Within SCAN, CrRuB4 (space group Pmma) is found to have a volume of 8 Å³ per atom.
Within hybrid DFT (HSE06), TlBaLaSc2Se2S4 (space group Cc) is found to have a theoretical least direct gap of 2.28 eV.
Measurements on SrAg4Sb2 (R-3m) find a volume of 23.19 Å³/atom (295 K, diffraction). SrAg4Sb2 (space group R-3m) (compare: mixture) was studied in DFT-PBEsol, where its volume in PBEsol equals 22.44 Å³ per atom and its formation energy in PBEsol equals -0.317 eV per atom.
Al2AuPd (space group Fm-3m, No. 225) was studied in DFT (r2SCAN), where its net magnetic moment equals 0.0 μB per atom.
PtSiS3 (space group C2/m, No. 12) was studied in r2SCAN+rVV10, where its net magnetic moment equals 0.0 μB per atom.
NiMgO2 (space group R-3m, No. 166) (temperature: 300, grain: 20) was studied in Boltzmann equation in the hybrid HSE06 (remark: without scattering by spins), where its mean lattice thermal conductivity at 300 K by the Boltzmann equation in HSE06 equals 23.98 W/(m K), its lattice thermal conductivity in its worst direction at 300 K by the Boltzmann equation in HSE06 equals 20.83 W/(m K), its ratio of the best direction's lattice thermal conductivity to the worst's at 300 K by the Boltzmann equation in HSE06 equals 1.23 and its mean lattice thermal conductivity in HSE06 at 300 K in grains of 20 nm equals 9.3 W/(m K).
Within phonons alone in PBEsol, at 300 K, Cu6Zn2Al (space group Immm) is found to have a mean free path of electrons at 300 K of 20.1 nm.
Within DFT (r2SCAN), the (010) surface of LaScGaN3 (space group Cc) is found to have a surface energy of 1.2 J/m².
Within DFT (r2SCAN), AlIrTa (space group Cmcm, No. 63) is found to have a theoretical band gap of 0.0 eV.
SbPo2Te2 (space group R-3m, No. 166) was studied in r2SCAN, from the Fermi surface, where its mean plasma frequency in r2SCAN equals 7.23 eV.
AlMg2BiTe2 (space group P3m1, No. 156) was studied in G0W0 from r2SCAN (with r2SCAN's spin-orbit coupling added), where its theoretical least direct gap by G0W0 with spin-orbit coupling equals 0.99 eV and its theoretical excess of the least direct gap over the band gap by G0W0 with spin-orbit coupling equals 0.00 eV.
Within Boltzmann equation in r2SCAN+rVV10, In2AsP (space group P-4m2, No. 115) (temperature: 300) is found to have a mean lattice thermal conductivity in r2SCAN with dispersion forces at 300 K of 38.0 W/(m K), a lattice thermal conductivity in its worst direction at 300 K by the Boltzmann equation in r2SCAN of 36.08 W/(m K), a ratio of the best direction's lattice thermal conductivity to the worst's at 300 K by the Boltzmann equation in r2SCAN of 1.08, a mean width of the phonons, as a share of their frequency, at 300 K by the Boltzmann equation in r2SCAN of 0.80 % and a share of the lattice thermal conductivity that is tunnelling between modes at 300 K by the Boltzmann equation in r2SCAN of 0.00 %.